First-principles data

* BaSrF2Cl2 (Imma), +1.5% uniaxial strain along [001]: r2SCAN mean electron mass 0.56 m_e
* 2H-SiC (P6_3mc), started as wurtzite: AM05 volume 10.3 Å³/atom; vs expt.: volume 10.34 Å³/atom (diffraction)